Computed values

* PbSnSSe in Pm, monoclinic, (001) in-plane biaxial strain of -2%: rev-vdW-DF2 volume 26.1 Å³/atom
* tetragonal barium peroxide in I4/mmm, tetragonal: MACE-MPA-0 (machine-learned potential) volume 17.4 Å³/atom; vs observed: volume = 16.52 Å³/atom (diffraction)
* SrAl4 in I4/mmm, tetragonal: PBE volume 22.4 Å³/atom
* Sr2TiIrO6 in I4/m, tetragonal: PBE volume 12.3 Å³/atom
* Ti2CrN3 in P-3m1, trigonal: PET-OMat-S (machine-learned potential) volume 9.3 Å³/atom
* ordered GaAs0.6Sb0.4 in Cm, monoclinic, (001) in-plane biaxial strain of -1.5%: PET-OMAD-S (machine-learned potential) volume 24.5 Å³/atom
* GeSc2Te4 in I-4m2, tetragonal: PBEsol volume 28.0 Å³/atom
* Sn2Ge2SSe3 in Pm: rev-vdW-DF2 volume 25.0 Å³/atom
* Hg4PbSiP4 in Amm2, orthorhombic: PET-MAD-S 1.6 (machine-learned potential) (remark: doubtful: it relaxed to a cell whose proportions differ from the given one's by over 8%) volume 24.1 Å³/atom
* ordered Mg0.75Cd0.25 in Pm-3m, cubic, +1.6% strain applied along the [001] axis: PBEsol volume 21.4 Å³/atom
* La2V2O9 in C2/m, at 7.5 GPa: SevenNet-l3i5 (machine-learned potential) volume 12.8 Å³/atom
* TiBi2S6 in Fdd2, orthorhombic, (001) in-plane biaxial strain of +0.75%: PBE volume 36.2 Å³/atom
* Ta2NbN3 in R32, rhombohedral, (10-10) in-plane biaxial strain of -0.8%: PBEsol volume 10.6 Å³/atom
* TaZr2TiSi8 in Amm2: PBEsol volume 15.3 Å³/atom
* ZrTa3Si2 in Pmc21, orthorhombic: PET-MAD-S 1.6 (machine-learned potential) volume 16.7 Å³/atom
* tetrataenite (FeNi): EAM (force field) volume 10.3 Å³/atom; vs observed: volume = 11.49 Å³/atom (diffraction)
* rhenium diboride in Pmmn, orthorhombic: RPBE volume 9.3 Å³/atom; vs observed: ReB2 (P63/mmc): volume = 9.08 Å³/atom (diffraction)
* GeSiCSn in P3m1, -1% biaxial strain in the (0001) plane: MACE-MPA-0 (machine-learned potential) volume 18.5 Å³/atom
* HfZrTiN3 in P3m1, trigonal, (0001) in-plane biaxial strain of +0.8%: PBEsol volume 11.0 Å³/atom
* CuH in P63mc: LDA volume 7.5 Å³/atom; vs observed: volume = 8.36 Å³/atom (diffraction)
* ThCu2Sn2 in P4/nmm, tetragonal: r2SCAN volume 20.8 Å³/atom
* rock-salt sodium bromide in Fm-3m, cubic, external pressure of 8 GPa: PBEsol volume 20.8 Å³/atom; vs observed: NaBr (Fm-3m) at ambient pressure: volume = 26.64 Å³/atom (diffraction)
* GeSi2 in P-3m1, trigonal: LDA volume 20.2 Å³/atom
* yttrium hexaboride in Pm-3m, cubic: LDA volume 9.4 Å³/atom
* YScN2 in P4/mmm, tetragonal, -3% strain applied along the [100] axis: PBE volume 13.0 Å³/atom
* LiAgSn2 in P-3m1, trigonal: PBE volume 23.4 Å³/atom
* Ti5Mo2C3N4 in Imm2, orthorhombic: PBEsol volume 9.7 Å³/atom
* Ba8Bi4OH2 in I4/mmm: SevenNet-0 (machine-learned potential) volume 36.4 Å³/atom
* Ge2Bi2Se5 in P-3m1, trigonal: r2SCAN+rVV10 volume 25.9 Å³/atom
* ordered Si0.5Ge0.375Sn0.125 in Cm, monoclinic: PET-MAD-S 1.6 (machine-learned potential) volume 22.8 Å³/atom
* CuAg2TeS3I in Cm, monoclinic: PBE+D3 volume 24.4 Å³/atom
* trinickel boride in Pnma, orthorhombic, external pressure of 6 GPa: PET-OMat-S (machine-learned potential) volume 9.2 Å³/atom; vs observed: Ni3B (Pnma) at ambient pressure: volume = 9.48 Å³/atom (293 K, diffraction)